DFT results

With DFT (PBE), we obtain for magnesium tin nitride in P3m1, trigonal (remark: doubtful) a Voigt–Reuss–Hill shear modulus of 56.62 GPa, a Young's modulus (Voigt–Reuss–Hill average) of 145.7 GPa, a second-order elastic constant C<sub>11</sub> of 204.1 GPa, a second-order elastic constant C<sub>12</sub> of 86.81 GPa, a second-order elastic constant C<sub>13</sub> of 63.07 GPa and a second-order elastic constant C<sub>33</sub> of 194.2 GPa. With PET-OMAD-S (machine-learned potential), we obtain for W<sub>4</sub>VSi<sub>10</sub> in I4/mmm, tetragonal a Voigt–Reuss–Hill shear modulus of 163.7 GPa, a Young's modulus (Voigt–Reuss–Hill average) of 388.3 GPa, a second-order elastic constant C<sub>11</sub> of 368.6 GPa, a second-order elastic constant C<sub>12</sub> of 125.7 GPa, a second-order elastic constant C<sub>13</sub> of 95.33 GPa and a second-order elastic constant C<sub>33</sub> of 494.6 GPa. Calculations on SrSe<sub>2</sub> in I4/mcm, tetragonal (on the lattice of SrS2) with DFT (PBEsol) yield a Voigt–Reuss–Hill shear modulus of 36.46 GPa, a Young's modulus (Voigt–Reuss–Hill average) of 95.90 GPa, a second-order elastic constant C<sub>11</sub> of 125.7 GPa, a second-order elastic constant C<sub>12</sub> of 87.19 GPa and a second-order elastic constant C<sub>13</sub> of 61.21 GPa. With MACE-MPA-0+D3(BJ) (machine-learned potential), we obtain for ZnCdSiO<sub>4</sub> in Pmma, orthorhombic a Voigt–Reuss–Hill shear modulus of 56.30 GPa, a Young's modulus (Voigt–Reuss–Hill average) of 151.2 GPa, a ν<sub>H</sub> of 0.343, a polycrystalline P-wave velocity of 6.426 km s⁻¹, a speed of sound (shear waves, polycrystal) of 3.140 km s⁻¹ and a Debye temperature (elastic) of 469.2 K. With PET-OMAD-S (machine-learned potential), we obtain for TaNb3P4 in Pmm2 a Voigt–Reuss–Hill shear modulus of 97.21 GPa, a Young's modulus (Voigt–Reuss–Hill average) of 247.7 GPa, a ν<sub>H</sub> of 0.274, a polycrystalline P-wave velocity of 6.331 km s⁻¹, a speed of sound (shear waves, polycrystal) of 3.531 km s⁻¹ and a Debye temperature (elastic) of 469.1 K. Calculations on rock-salt zirconium nitride (at 10 GPa) with CHGNet 0.3.0 (machine-learned potential) yield a Voigt–Reuss–Hill shear modulus of 49.08 GPa, a Young's modulus (Voigt–Reuss–Hill average) of 138.5 GPa, a second-order elastic constant C<sub>11</sub> of 358.7 GPa, a second-order elastic constant C<sub>12</sub> of 210.0 GPa, a second-order elastic constant C<sub>44</sub> of 36.94 GPa and a ν<sub>H</sub> of 0.411. In experiments on ZrN (Fm-3m) at ambient pressure, the C11 is 471 GPa (295 K, neutron scattering), the C12 is 88 GPa (295 K, neutron scattering) and the Poisson's ratio is 0.26. In experiments on ZrN (cubic rocksalt, Fm-3m) at ambient pressure, the shear modulus is 157 GPa. In experiments on ZrN (fcc, Fm-3m) at ambient pressure, the Young's modulus is 510 GPa. In experiments on ZrN (rock salt, Fm-3m) at ambient pressure, the C44 is 138 GPa. Calculations on GaCuSSe in Pmm2, orthorhombic with PET-OMAD-S+D3(BJ) (machine-learned potential) yield a Voigt–Reuss–Hill shear modulus of 29.82 GPa and a Young's modulus (Voigt–Reuss–Hill average) of 79.79 GPa. Calculations on NbSiC<sub>2</sub> in P3m1, trigonal with PET-MAD-S 1.6 (machine-learned potential) yield a Voigt–Reuss–Hill shear modulus of 105.1 GPa, a Young's modulus (Voigt–Reuss–Hill average) of 268.4 GPa, a second-order elastic constant C<sub>11</sub> of 365.5 GPa, a second-order elastic constant C<sub>12</sub> of 102.4 GPa, a second-order elastic constant C<sub>13</sub> of 113.1 GPa and a second-order elastic constant C<sub>33</sub> of 418.5 GPa. Calculations on rock-salt barium oxide in Fm-3m, cubic with rigid-ion Morse (force field) yield a Voigt–Reuss–Hill shear modulus of 29.22 GPa, a Young's modulus (Voigt–Reuss–Hill average) of 74.94 GPa, a second-order elastic constant C<sub>11</sub> of 137.9 GPa, a second-order elastic constant C<sub>12</sub> of 17.12 GPa and a second-order elastic constant C<sub>44</sub> of 17.12 GPa. When BaO (Fm-3m) is measured, the shear modulus is 36 GPa (cubic, single crystal, 298 K, Hill average from single-crystal moduli), the C11 is 126 GPa, the C12 is 48.1 GPa (single crystal, 293 K, ultrasonic) and the C44 is 35.5 GPa (single crystal, 293 K, ultrasonic). Calculations on AuCu3-type Tl<sub>3</sub>La with PET-OMat-S (machine-learned potential) yield a Voigt–Reuss–Hill shear modulus of 18.69 GPa, a Young's modulus (Voigt–Reuss–Hill average) of 49.01 GPa, a second-order elastic constant C<sub>11</sub> of 60.75 GPa, a second-order elastic constant C<sub>12</sub> of 34.57 GPa, a second-order elastic constant C<sub>44</sub> of 23.72 GPa and a ν<sub>H</sub> of 0.311. Calculations on cubic gallium antimonide with PBEsol+D3(BJ) yield a Voigt–Reuss–Hill shear modulus of 32.59 GPa, a Young's modulus (Voigt–Reuss–Hill average) of 82.08 GPa, a second-order elastic constant C<sub>11</sub> of 86.81 GPa, a second-order elastic constant C<sub>12</sub> of 41.93 GPa and a second-order elastic constant C<sub>44</sub> of 41.85 GPa. In the lab, it shows a shear modulus of 34 GPa (polycrystal, 298 K), a Young's modulus of 88 GPa (zincblende, isotropic polycrystal average), a C11 of 88.39 GPa (298 K, ultrasonic wave velocities), a C12 of 41.43 GPa (zinc blende) and a C44 of 43.2 GPa (ZnS type, single crystal, adiabatic). Calculations on HfSiC2 in P63mc with PET-OMat-S (machine-learned potential) yield a Voigt–Reuss–Hill shear modulus of 45.82 GPa, a Young's modulus (Voigt–Reuss–Hill average) of 125.3 GPa, a second-order elastic constant C<sub>11</sub> of 255.2 GPa, a second-order elastic constant C<sub>12</sub> of 89.43 GPa, a second-order elastic constant C<sub>13</sub> of 119.9 GPa and a second-order elastic constant C<sub>33</sub> of 244.1 GPa. With GFN1-xTB (tight binding), we obtain for Ga<sub>5</sub>P<sub>2</sub>As<sub>2</sub>Sb in Imm2, orthorhombic a Voigt–Reuss–Hill shear modulus of 29.67 GPa, a Young's modulus (Voigt–Reuss–Hill average) of 76.62 GPa, a ν<sub>H</sub> of 0.291, a Vickers hardness H<sub>V</sub> from an empirical formula of 4.481 GPa, a polycrystalline P-wave velocity of 4.648 km s⁻¹ and a speed of sound (shear waves, polycrystal) of 2.523 km s⁻¹. With SevenNet-l3i5 (machine-learned potential), we obtain for SnSi2Ge3 in Imm2 a Voigt–Reuss–Hill shear modulus of 29.38 GPa and a Young's modulus (Voigt–Reuss–Hill average) of 77.11 GPa. Calculations on TaSbO<sub>5</sub> in P2/m, monoclinic with SevenNet-l3i5+D3(BJ) (machine-learned potential) yield a Voigt–Reuss–Hill shear modulus of 64.77 GPa and a Young's modulus (Voigt–Reuss–Hill average) of 170.7 GPa. Calculations on KLaNb2O6 in P4/mmm with MACE-MPA-0 (machine-learned potential) yield a Voigt–Reuss–Hill shear modulus of 65.32 GPa, a Young's modulus (Voigt–Reuss–Hill average) of 174.4 GPa, a second-order elastic constant C<sub>11</sub> of 311.2 GPa, a second-order elastic constant C<sub>12</sub> of 99.53 GPa, a second-order elastic constant C<sub>13</sub> of 106.7 GPa and a second-order elastic constant C<sub>33</sub> of 338.3 GPa. Calculations on pirquitasite (silver zinc tin sulfide) in I-4, tetragonal with DFT (PBEsol) yield a Voigt–Reuss–Hill shear modulus of 18.61 GPa, a Young's modulus (Voigt–Reuss–Hill average) of 51.06 GPa, an energy relative to the Pmn21 phase of -11.06 meV atom⁻¹, a ν<sub>H</sub> of 0.372 and a polycrystalline P-wave velocity of 4.304 km s⁻¹. With MACE-MPA-0 (machine-learned potential), we obtain for Pt<sub>2</sub>Ni in Fm-3m, cubic a Voigt–Reuss–Hill shear modulus of 20.11 GPa, a Young's modulus (Voigt–Reuss–Hill average) of 58.12 GPa, a second-order elastic constant C<sub>11</sub> of 198.4 GPa, a second-order elastic constant C<sub>12</sub> of 164.4 GPa and a second-order elastic constant C<sub>44</sub> of 22.48 GPa. With MACE-MPA-0 (machine-learned potential), we obtain for NbLi<sub>2</sub>AsO<sub>6</sub> in R3, rhombohedral a Voigt–Reuss–Hill shear modulus of 30.62 GPa, a Young's modulus (Voigt–Reuss–Hill average) of 80.78 GPa, a second-order elastic constant C<sub>11</sub> of 196.4 GPa, a second-order elastic constant C<sub>12</sub> of 90.81 GPa, a second-order elastic constant C<sub>13</sub> of 16.25 GPa and a second-order elastic constant C<sub>33</sub> of 99.66 GPa. With PET-MAD-S 1.6 (machine-learned potential), we obtain for Al<sub>4</sub>CuPt in P4/mmm, tetragonal a Voigt–Reuss–Hill shear modulus of 52.01 GPa, a Young's modulus (Voigt–Reuss–Hill average) of 136.4 GPa, a second-order elastic constant C<sub>11</sub> of 224.0 GPa, a second-order elastic constant C<sub>12</sub> of 41.63 GPa, a second-order elastic constant C<sub>13</sub> of 89.54 GPa and a second-order elastic constant C<sub>33</sub> of 196.6 GPa. Calculations on Ge<sub>3</sub>Hf<sub>3</sub>N<sub>8</sub> in R-3m, rhombohedral with PET-OMAD-S+D3(BJ) (machine-learned potential) yield a Voigt–Reuss–Hill shear modulus of 125.5 GPa, a Young's modulus (Voigt–Reuss–Hill average) of 316.8 GPa, a second-order elastic constant C<sub>11</sub> of 406.2 GPa, a second-order elastic constant C<sub>12</sub> of 131.6 GPa, a second-order elastic constant C<sub>13</sub> of 120.4 GPa and a second-order elastic constant C<sub>33</sub> of 446.5 GPa. Calculations on NbMnSi<sub>2</sub> in P2<sub>1</sub>, monoclinic with MACE-MPA-0 (machine-learned potential) yield a Voigt–Reuss–Hill shear modulus of 71.04 GPa and a Young's modulus (Voigt–Reuss–Hill average) of 183.7 GPa. Calculations on zinc-blende aluminum antimonide with DFT (PBE) yield a Voigt–Reuss–Hill shear modulus of 29.12 GPa, a Young's modulus (Voigt–Reuss–Hill average) of 72.99 GPa, a second-order elastic constant C<sub>11</sub> of 76.62 GPa, a second-order elastic constant C<sub>12</sub> of 35.68 GPa and a second-order elastic constant C<sub>44</sub> of 36.87 GPa. Experimentally, it has a shear modulus of 33 GPa (polycrystal, 298 K), a Young's modulus of 83 GPa (polycrystal, 298 K), a C11 of 89.39 GPa (sphalerite, 300 K, ultrasonic wave propagation), a C12 of 43.4 GPa and a C44 of 40.76 GPa (single crystal, 298 K). With PET-OMat-S (machine-learned potential), we obtain for WZrN2 in P63/mmc a Voigt–Reuss–Hill shear modulus of 179.3 GPa, a Young's modulus (Voigt–Reuss–Hill average) of 446.9 GPa, a second-order elastic constant C<sub>11</sub> of 485.7 GPa, a second-order elastic constant C<sub>12</sub> of 170.7 GPa, a second-order elastic constant C<sub>13</sub> of 179.9 GPa and a second-order elastic constant C<sub>33</sub> of 633.0 GPa.